| Compound | Symmetry | Case | Functional | Remark | Result | measured |
|---|---|---|---|---|---|---|
| Co9 Nb1 Ta1 Ti1 | P4mm | - | DFT-PBE | - | N(E) within ~0.4 eV of EF 1.106 states/eV per atom | - |
| Au2 In6 Sn1 | P-3m1 | biaxially strained by -1.2% in the (0001) plane | DFT-PBEsol | doubtful | N(E) within ~0.4 eV of EF 0.334 states/eV per atom; strain energy Es 2.028 meV atom⁻¹ | - |
| TaNbN2 | C2 | +1% biaxial strain in the (010) plane, other dimensions held | DFT-PBE | - | N(E) within ~0.4 eV of EF 0.136 states/eV per atom; strain energy Es 4.867 meV atom⁻¹; mean in-plane normal stress in the tension-positive convention 6.841 GPa | - |
| C8 Mo1 Si7 | R3m | pressure: 2 GPa | r²SCAN+rVV10 | - | N(E) within ~0.4 eV of EF 0.131 states/eV per atom | - |
| TaNbCo4 | P-6m2 | no spin | revPBE | - | N(E) within ~0.4 eV of EF 1.429 states/eV per atom | - |
| TiPt3SSe7 | P3m1 | +2.4% biaxial strain in the (11-20) plane | PBE+D3(BJ) | doubtful | N(E) within ~0.4 eV of EF 0.293 states/eV per atom | - |
| Cd1 Co1 Te2 | Cm | - | DFT-PBEsol | - | N(E) within ~0.4 eV of EF 0.860 states/eV per atom; largest local magnetic moment (spin contribution) 1.526 μ_B | - |
| Nb2 O8 Ti1 W1 | Cm | - | DFT-PBEsol | - | N(E) within ~0.4 eV of EF 0.318 states/eV per atom | - |
| Pd4GeSi | Pmmn | - | DFT (r2SCAN) | - | N(E) within ~0.4 eV of EF 0.433 states/eV per atom | - |
| Co1 Fe8 Mn3 | R32 | - | DFT-PBEsol | - | N(E) within ~0.4 eV of EF 1.274 states/eV per atom | - |
| Al5 Ga1 Zr6 | C2/m | - | DFT-PBE | - | N(E) within ~0.4 eV of EF 0.704 states/eV per atom | - |
| C2 Ga1 V1 | P3m1 | - | DFT-PBE | - | N(E) within ~0.4 eV of EF 0.357 states/eV per atom | - |
| Hf1 N6 Ti1 Zr4 | Cm | biaxially strained by -2.4% in the (100) plane | DFT-PBE | - | N(E) within ~0.4 eV of EF 0.297 states/eV per atom; strain energy Es 19.64 meV atom⁻¹; mean in-plane normal stress in the tension-positive convention -11.55 GPa | - |
| Si8 Ti3 Zr1 | Amm2 | - | DFT (r2SCAN) | - | N(E) within ~0.4 eV of EF 0.263 states/eV per atom | - |
| TiTaSi2 | Pm | - | DFT-PBEsol | - | N(E) within ~0.4 eV of EF 0.535 states/eV per atom | - |
| Cl4 Li1 N4 Zr4 | R-3m | biaxially strained by +0.75% in the (0001) plane | DFT (LDA) | - | N(E) within ~0.4 eV of EF 0.154 states/eV per atom | - |
| Ge1 Mo1 Si1 | P4mm | - | DFT-PBE | - | N(E) within ~0.4 eV of EF 0.168 states/eV per atom | - |
| Cr1 O2 Pd1 | C2/m | (010)-plane biaxial strain: -2.25%, cell clamped out of plane | DFT-PBE | - | N(E) within ~0.4 eV of EF 0.267 states/eV per atom; largest local magnetic moment (spin contribution) 2.593 μ_B; strain energy Es 18.99 meV atom⁻¹; mean in-plane normal stress in the tension-positive convention -12.15 GPa | Cr1 O2 Pd1 (R-3m): ordered moment 2.2 μB (for Cr, at 2 K, by neutron diffraction, on a single crystal) |
| Cl2 Fe1 | C2/m | - | PBE+D2 | not the ground state; doubtful | N(E) within ~0.4 eV of EF 0.902 states/eV per atom | - |
| HfZr2N3 | P21/m | - | DFT (LDA) | - | N(E) within ~0.4 eV of EF 0.321 states/eV per atom | - |
| Co1 Ge2 | Cmce | pressure: 4 GPa | DFT (LDA) | - | N(E) within ~0.4 eV of EF 0.382 states/eV per atom | - |
| Sb10 Te3 | R-3m | - | LAK | - | N(E) within ~0.4 eV of EF 0.179 states/eV per atom | - |
| Co2 Ge1 Si1 | P21 | -1.5% uniaxial strain parallel to [001] | RPBE+SOC | - | N(E) within ~0.4 eV of EF 0.438 states/eV per atom | - |
| HfNbO4 | Pmmn | +1.5% biaxial strain in the (001) plane, other dimensions held | DFT-PBE | doubtful: the average over energy may be far from the value at the Fermi level itself, and can even change the other way | N(E) within ~0.4 eV of EF 0.506 states/eV per atom | - |
| Al2 Fe7 Ga2 | P-6m2 | - | DFT-PBEsol | - | N(E) within ~0.4 eV of EF 0.858 states/eV per atom; spin polarisation near the Fermi level -41.95 %; largest local magnetic moment (spin contribution) 2.409 μ_B | - |
| RhPtCu2Al8 | C222 | - | DFT-PBEsol | - | N(E) within ~0.4 eV of EF 0.400 states/eV per atom | - |
| Pd2TeSe3 | P21 | +2.4% biaxial strain in the (010) plane, other dimensions held | DFT-PBE | - | N(E) within ~0.4 eV of EF 0.552 states/eV per atom | - |
| Hf4 Si5 Ti4 | Cmmm | biaxially strained by +1.5% in the (001) plane | WC | - | N(E) within ~0.4 eV of EF 0.904 states/eV per atom | - |
| CdPtSe2 | P-3m1 | on the lattice of MnPtSe2 | DFT-PBE | - | N(E) within ~0.4 eV of EF 0.540 states/eV per atom | - |
| rutile VO2 | P42/mnm | magnetic ordering: ferromagnetic | PBE+U | - | N(E) within ~0.4 eV of EF 0.552 states/eV per atom; spin polarisation near the Fermi level 99.99 %; largest local magnetic moment (spin contribution) 1.196 μ_B | - |
| Ni8As6BiSb | Fmm2 | -3% uniaxial strain along [001] | DFT (LDA) | - | N(E) within ~0.4 eV of EF 0.609 states/eV per atom | - |
| Bi3 Sr4 | I-43d | -1.2% uniaxial strain parallel to [111] | DFT-PBE | doubtful | N(E) within ~0.4 eV of EF 0.553 states/eV per atom | - |